First-principles data

When GaB3N2P2 [Imm2] is calculated with PBE+D3(BJ), the V/N is 14 Å^3/atom. We ran r2SCAN meta-GGA on monoclinic NiPtCo2Si4 [Pm, #6] (uniaxial strain ε = -1.2% along [010]) and found that its V/N is 12 Å^3/atom. When fluorite hafnia (under 9 GPa) is calculated with r2SCAN meta-GGA, the V/N is 10 Å^3/atom. In experiments on HfO2 (Fm-3m) at ambient pressure, the volume is 11.15 Å³/atom (diffraction). We ran PET-OMat-S+D3(BJ) (machine-learned potential) on 1T-hafnium disulfide (biaxially strained by -2% in the (0001) plane) and found that its V/N is 21 Å^3/atom. When rhombohedral AuNaC2N2 [R-3, #148] (biaxially strained by -0.5% in the (0001) plane) is calculated with SevenNet-l3i5 (machine-learned potential), the V/N is 18 Å^3/atom. We ran PET-OMAD-S (machine-learned potential) on Sn8SiC [Imm2] and found that its V/N is 29 Å^3/atom. When orthorhombic potassium bismuth sulfide [Cmmm, #65] (ordering with P2/m symmetry, 67% of pairs unlike) is calculated with r2SCAN meta-GGA, the V/N is 26 Å^3/atom. Measurements on KBiS2 (R-3m) find a volume of 27.18 Å³/atom (293 K, diffraction). We ran MACE-MPA-0 (machine-learned potential) on rhombohedral Sn2Co3S2 [R-3m, #166] (biaxially strained by +1% in the (0001) plane) and found that its V/N is 16 Å^3/atom. In the lab, unstrained Sn2Co3S2 (R-3m) shows a volume of 15.54 Å³/atom (diffraction). We ran rSCAN on half-Heusler NiTiSb and found that its V/N is 17 Å^3/atom. As measured, NiTiSb (F-43m) has a volume of 16.92 Å³/atom (diffraction). We ran DFT (PBEsol) on monoclinic Ti2ZrHfS8 [Pm, #6] (biaxially strained by -3.6% in the (001) plane) and found that its V/N is 18 Å^3/atom. We ran MACE-MPA-0 (machine-learned potential) on cubic TaBaO3 [Pm-3m, #221] and found that its V/N is 14 Å^3/atom. When δ′-niobium nitride (uniaxial strain ε = +2% along [0001]) is calculated with DFT (PBE), the V/N is 11 Å^3/atom. When unstrained NbN (P63/mmc) is measured, the volume is 10.55 Å³/atom (diffraction). When tetragonal CuCs2SbF6 [P4/mmm, #123] (under 5 GPa) is calculated with PET-OMAD-S (machine-learned potential), the V/N is 17 Å^3/atom. When tetragonal yttrium tantalate [P-4m2, #115] is calculated with DFT-LDA, the V/N is 11 Å^3/atom. As measured, YTaO4 (P2/c) has a volume of 12.22 Å³/atom (diffraction). We ran DFT (PBEsol) on ruthenium and found that its V/N is 13 Å^3/atom. As measured, it has a volume of 13.55 Å³/atom (diffraction). When trigonal Ga2In2SSe3 [P3m1, #156] is calculated with PBE+D3(BJ), the V/N is 26 Å^3/atom. When rhombohedral Sc4YN5 [R-3m, #166] (uniaxial strain ε = -0.5% along [0001]) is calculated with MACE-MPA-0+D3(BJ) (machine-learned potential), the V/N is 12 Å^3/atom. When orthorhombic ZnB2CSi [Pmn2_1, #31] (under 4.5 GPa) is calculated with DFT-LDA, the V/N is 11 Å^3/atom. We ran PET-OMat-S (machine-learned potential) on monoclinic GaScN2 [C2/m, #12] and found that its V/N is 11 Å^3/atom. When rhombohedral HgCdSTe [R3m, #160] is calculated with DFT (PBEsol), the V/N is 30 Å^3/atom. We ran non-SCC DFTB (tight binding) on beta-tridymite silica [P6_3/mmc, #194] (uniaxial strain ε = -1.2% along [11-20]) and found that its V/N is 16 Å^3/atom. When unstrained SiO2 (P63/mmc) is measured, the volume is 15.23 Å³/atom (diffraction). When cubic GaB3P4 [P-43m, #215] is calculated with PET-OMAD-S (machine-learned potential), the V/N is 13 Å^3/atom. When orthorhombic TiCrCN [Pmmm, #47] (biaxially strained by +2.4% in the (001) plane) is calculated with DFT (PBE), the V/N is 10 Å^3/atom. We ran PET-MAD-S 1.6 (machine-learned potential) on trigonal Hf3CN2 [P-3m1, #164] (biaxially strained by +0.8% in the (0001) plane) and found that its V/N is 12 Å^3/atom.